Computed values

DD-RSH-CAM run on LaLuGeN2O2 (P3m1) finished: calculated minimum vertical band gap = 3.121 eV
MN15-L run on Cr2NbWN4 (P3m1, trigonal), -0.8% biaxial strain in the (0001) plane finished: electronic density of states near the Fermi level (within about 0.2 eV) = 0.356 states/eV per atom
PET-OMat-S (machine-learned potential) run on Ba2Ti13O22 (Cmce, orthorhombic) finished: atomic volume = 11.3 A^3/atom [experiment: volume = 11.20 Å³/atom (diffraction)]
MGGAC run on PbHOBr (P63mc, hexagonal) finished: reciprocal of the direction-averaged inverse hole effective mass = 1.660 m_0
PET-OMat-S (machine-learned potential) run on CdBeSSe (R3m, rhombohedral) finished: GH = 21.40 GPa, VRH Young's modulus = 57.20 GPa, second-order elastic constant C11 = 81.20 GPa, second-order elastic constant C12 = 40.16 GPa, second-order elastic constant C13 = 38.67 GPa, second-order elastic constant C33 = 141.8 GPa
GW (G0W0 from PBE) run on cinnabar-type HgSe (P3221) finished: calculated minimum vertical band gap = 1.452 eV [experiment: HgSe (F-43m): band gap = 0.0 eV (zero-gap material)]
PBEsol run on BePb2SnTe4 (P2/m, monoclinic) finished: atomic volume = 28.9 A^3/atom
TM run on In4NPBi2 (P3m1, trigonal), at 8 GPa (remark: doubtful) finished: electronic density of states near the Fermi level (within about 0.2 eV) = 0.371 states/eV per atom